In the lab, BaSnO3 (Pm-3m) shows a smallest direct gap of 3.57 eV (cubic perovskite, single crystal, 300 K, STEM-EELS). cubic perovskite BaSnO3 (started as P4mm) was studied in HSE06@PBE, where its calculated lowest direct band-gap energy E_dir equals 2.946 eV.
Within PET-OMAD-S (machine-learned potential), 2H-SiC (space group P63mc, no. 186) is found to have a lowest zone-center optical phonon frequency (negative if imaginary) of 257.0 1/cm.
In experiments on Nb2O5 (C2/c), the volume is 11.91 Å³/atom (diffraction). Nb2O5 (space group I4/mmm) was studied in DFT-PBEsol, where its atomic volume equals 18.8 Å³/atom.
monoclinic PbS2O5 (space group P21/c, no. 14) (+3% biaxial strain in the (001) plane) was studied in DFT-PBE, where its hole eff. mass (directional harmonic avg.) equals 1.721 m₀.
Within DFT (r2SCAN), orthorhombic ordered Mg0.4Zn0.6O (space group Imm2, no. 44) (+1% biaxial strain in the (001) plane) is found to have a me* of 0.28 m₀.
In experiments on unstrained PtS (P42/mmc), the optical gap is 0.8 eV (298 K). tetragonal PtS (space group P42/m, no. 84) (on the lattice of PdS) was studied in hybrid DFT (HSE06), where its calculated E_gap equals 1.17 eV.
Within DFT-PBE, half-Heusler ZrPdSn (-0.75% biaxial strain in the (111) plane) is found to have a calculated E_gap of 0.44 eV.
Within DFT (LDA), rhombohedral CoAl (space group R-3m, no. 166) (+1% biaxial strain in the (0001) plane) is found to have a magnetic moment per atom of 0.61 μ_B/atom.
Within DFT-PBE, Sr2HfSnO6 (space group P4/m) (remark: doubtful) is found to have a me* of 0.38 m₀.
Experimentally, K2MnSe2O6 (R-3m) has a volume of 15.45 Å³/atom (diffraction). Within PBE+U, buetschliite-type K2MnSe2O6 is found to have an atomic volume of 16.3 Å³/atom.
monoclinic ordered Mg0.5Zn0.5O (space group Pm, no. 6) (+1% biaxial strain in the (010) plane) was studied in PET-OMat-S (machine-learned potential), where its atomic volume equals 12.4 Å³/atom.
orthorhombic ZnAl4 (space group Ccce, no. 68) was studied in LDA (VWN) (remark: doubtful: the k-mesh, or the interpolation on it, may be too coarse), where its near-Fermi-level density of states (DOS, window half-width ≈ 0.2 eV) equals 0.380 states/eV per atom.
monoclinic ordered Hf0.25Zr0.75Si0.5Ge0.5 (space group Pm, no. 6) was studied in DFT-PBEsol, where its E_f equals -0.90 eV atom⁻¹.
trigonal ZrMoCN (space group P-3m1, no. 164) was studied in DFT-PBE, where its E_f equals -0.46 eV atom⁻¹.
Experimentally, unstrained ZnS (P63mc) has a hole mass of 0.49 m_e (in the basal plane, top). wurtzite ZnS (space group P63mc) (-2.4% uniaxial strain along [11-20]) was studied in DFT-PBEsol, where its hole eff. mass (directional harmonic avg.) equals 0.430 m₀, its strain energy per atom equals 3.487 meV atom⁻¹ and its uniaxial normal stress (compression negative) equals -2.325 GPa.
Within DFT-PBE, orthorhombic ScFe3Pt3P4 (space group Amm2, no. 38) (spins ferromagnetic) is found to have an E_f of -0.66 eV atom⁻¹.
cubic Y2C3 (space group I-43d, no. 220) (+0.75% biaxial strain in the (001) plane) was studied in DFT (r2SCAN), where its near-Fermi-level density of states (DOS, window half-width ≈ 0.4 eV) equals 0.334 states/eV per atom, its strain energy per atom equals 1.323 meV atom⁻¹ and its direction-averaged in-plane stress σip (positive for tension) equals 2.079 GPa.
Measurements on Au2Pb (orthorhombic distorted Laves phase, Pbcn) find a Debye temperature of 139.6 K (single crystal, calorimetric, specific heat). Within DFT (r2SCAN), C15 Au2Pb is found to have a Hill-averaged Poisson ratio of 0.403, a polycrystalline longitudinal sound velocity of 2.831 km s⁻¹, a transverse elastic wave velocity in the polycrystal of 1.142 km s⁻¹ and a ΘD (elastic) of 137.7 K.
Co3Ag2Cu (space group P3m1) was studied in WC, where its near-Fermi-level density of states (DOS, window half-width ≈ 0.4 eV) equals 0.825 states/eV per atom, its electron spin polarization in an energy window around EF equals -57.96 % and its maximum local spin moment equals 1.749 μB.
Cs2CdSe2O6 (space group R-3m) (-1.5% biaxial strain in the (10-10) plane) was studied in HSE06@PBE, where its calculated lowest direct band-gap energy E_dir equals 5.737 eV.
trigonal ordered Ge0.5Si0.5C (space group P3m1, no. 156) (P3m1 order with 12% unlike pairs) was studied in DFT (LDA) (remark: doubtful: it includes the strain energy of another functional's geometry), where its E_f equals 0.09 eV atom⁻¹.
Within GFN1-xTB (tight binding), rhombohedral ordered GaP0.25As0.5Sb0.25 (space group R3m, no. 160) (+1% biaxial strain in the (0001) plane) is found to have a strain energy per atom of 1.778 meV atom⁻¹ and a direction-averaged in-plane stress σip (positive for tension) of 1.144 GPa.
tetragonal CdGaAlSe4 (space group I-4, no. 82) was studied in r2SCAN+D4, where its mean electronic dielectric constant ε∞ equals 5.973, its direction-averaged n(0) equals 2.444 and its ne − no equals 0.005.
Pb2SnTiO6 (space group P4/mmm) was studied in DFT-PBE, where its hole eff. mass (directional harmonic avg.) equals 0.480 m₀.
Within PBE+D3(BJ), ZrTiS4 (space group P-3m1) (+2.4% biaxial strain in the (0001) plane, other dimensions held) is found to have an average nearest-neighbor distance ⟨dNN⟩ of 2.507 Å, a distance from sulfur to the closest atom in its first coordination shell of 2.465 Å and a first-shell S bond distance (max.) of 2.550 Å.
monoclinic NbMo3N4 (space group P2/m, no. 10) was studied in DFT (LDA), where its atomic volume equals 9.9 Å³/atom.
Within DFT-PBE, Nb7MoN8 (space group Pmm2) (-1.6% biaxial strain in the (010) plane) is found to have a near-Fermi-level density of states (DOS, window half-width ≈ 0.4 eV) of 0.201 states/eV per atom, a strain energy per atom of 12.29 meV atom⁻¹ and a direction-averaged in-plane stress σip (positive for tension) of -11.73 GPa.
Within DFT (LDA), rhombohedral InGaCdO4 (space group R3m, no. 160) is found to have a calculated E_gap of 0.71 eV.
orthorhombic CaMgAsBr (space group Pmm2, no. 25) was studied in DFT-PBE, where its atomic volume equals 33.5 Å³/atom.
Within DFT (r2SCAN), L12 LaTl3 (space group Pm-3m) is found to have an atomic volume of 28.6 Å³/atom.
tetragonal ordered Zn0.5Hg0.5I2 (space group P-4m2, no. 115) (+2.4% biaxial strain in the (001) plane, other dimensions held) was studied in PBE+D3(BJ), where its lowest zone-center optical phonon frequency (negative if imaginary) equals 16.95 1/cm.
trigonal ordered In0.5Ga0.5S0.125Se0.875 (space group P3m1, no. 156) (at 2 GPa) was studied in HSE06@PBE, where its calculated E_gap equals 1.17 eV.